Calculated properties

- sodium selenide (Na2Se) (Fm-3m), constrained to the Na2S lattice: DFT-PBEsol calculated band gap E_g 2.34 eV
- rock-salt sodium hydride: GW (G0W0@PBE) calculated band gap E_g 6.13 eV
- rock-salt barium telluride (Fm-3m), biaxial ε_∥ = -2%, (001) plane: DFT-PBEsol calculated band gap E_g 1.31 eV
- 2H-CuInO2 (P63/mmc), at 2 GPa: DFT-PBEsol calculated band gap E_g 0.39 eV
- Si3C (P-4m2): DFT-PBEsol calculated band gap E_g 0.00 eV
- InAl2N3 (P3m1), +3% biaxial strain in the (0001) plane, other dimensions held: DFT-PBEsol calculated band gap E_g 1.10 eV
- AlBaGeH (P3m1): GW (G0W0@PBE) (remark: doubtful: the step to a band edge, which was taken from another method's bands, may not hold here) calculated band gap E_g 1.13 eV
- rock-salt calcium oxide (Fm-3m), uniaxial strain ∥ [111]: +1.6%, transverse dimensions constant: PBE0@PBE calculated band gap E_g 6.35 eV; vs observed: unstrained CaO (NaCl type, Fm-3m): band gap = 7.0 eV (approximate value)
- C (Fd-3m), +0.8% biaxial strain in the (001) plane: GW (G0W0@PBE) calculated band gap E_g 5.19 eV; vs observed: unstrained C (diamond, Fd-3m): band gap = 5.33 eV (298 K)
- Al2AsSb (P-4m2), under an applied pressure of 3 GPa: RPBE calculated band gap E_g 0.79 eV
- Os (P63/mmc): AM05 calculated band gap E_g 0.00 eV; vs observed: band gap = 0 eV (a metal, no gap)
- Al2AsP (R-3m): DFT-PBE calculated band gap E_g 0.00 eV
- Al3Ru2 (I4/mmm): DFT (LDA) calculated band gap E_g 0.00 eV
- AgZr2 (I4/mmm), biaxial ε_∥ = +1.5%, (001) plane: AM05 calculated band gap E_g 0.00 eV
- diamond cubic Si (Fd-3m): DFT-PBE calculated band gap E_g 0.58 eV; vs observed: band gap = 1.12 eV (diamond cubic, 300 K, absorptance spectroscopy with Tauc analysis)
- Li2NaSb (Fm-3m), under an applied pressure of 7.5 GPa: GW (G0W0@PBE) calculated band gap E_g 1.62 eV